DFT results

Rb3Ge3Br2ClI6 (Cm), ε_biax = +1.5% in the (001) plane / HSE06@PBE / calculated smallest direct gap 0.934 eV
Mn2SeTe (P-6m2), +1% biaxial strain in the (11-20) plane, other dimensions held / BLYP (remark: doubtful) / density of states within about 0.2 eV of the Fermi level 0.092 states/eV per atom
trigonal Te (P3_121) / r2SCAN (remark: without LO-TO splitting) / top optical phonon 142 cm-1; vs measured: highest zone-centre phonon = 141.1 cm⁻¹ (hexagonal (trigonal) tellurium, Raman)
GeBi2Te4, sheet, +0.5% biaxial strain in its plane / r2SCAN (remark: doubtful) / electron affinity 4.10 eV
MnPTe3, free-standing 2D crystal / PBEsol / net moment 0.84 μB/atom
ordered Hg0.4Zn0.6O (R3m) / r2SCAN (remark: doubtful: it includes the strain energy of another functional's geometry) / energy of formation -1.02 eV/atom
BaTaTe3 (P63/mmc) / PET-OMAD-S (machine-learned potential) (remark: without LO-TO splitting) / top optical phonon 170 cm-1
RuCoAl2 (P4/mmm), at 9 GPa / PBEsol / volume 11.8 Å³/atom